optB86b-vdW predicts that Zn$_2$In$_2$S$_5$ (space group R3m) has a unit cell dimension a of 3.882 Å and a lattice constant c of 45.773 Å. In experiments on it, a = 3.85, c = 46.27 Å (IIIa, 300 K).
rVV10 gives almandine garnet Fe$_3$Al$_2$Si$_3$O$_{12}$ a unit cell dimension a of 11.656 Å. In experiments on it, a = 11.526 Å (almandine).
rVV10 gives tantalum nickel sulfide (Ta$_2$NiS$_5$) (space group Cmcm) a unit cell dimension a of 3.456 Å, a length of lattice vector b of 12.169 Å and a lattice constant c of 15.313 Å. As measured, Ta2NiS5 (Cmcm) has a = 3.415, b = 12.146, c = 15.097 Å (orthorhombic, earlier experimental structure determination, on the paper's own axes).
RPBE predicts that manganese distannide (MnSn$_2$) (space group I4/mcm) has a unit cell dimension a of 6.778 Å and a lattice constant c of 5.492 Å. As measured, it has a = 6.66, c = 5.44 Å (CuAl2 type, X-ray diffraction).